Crystal, Symmetry, Case, Theory, Volume per atom [A^3/atom], experimental value
WSSe, P-6m2, -, SevenNet-0+D3(BJ) (machine-learned potential), 19, -
HfSnS2Se2, P3m1, -4.5% biaxial strain in the (0001) plane, PBE+D3(BJ), 22, -
rock-salt lead selenide, Fm-3m, -2% biaxial strain in the (001) plane, PET-MAD-S 1.6 (machine-learned potential), 29, unstrained PbSe (Fm-3m): volume = 28.71 Å³/atom (diffraction)
MgCd2ZnS4, P3m1, -, MACE-MPA-0+D3(BJ) (machine-learned potential), 23, -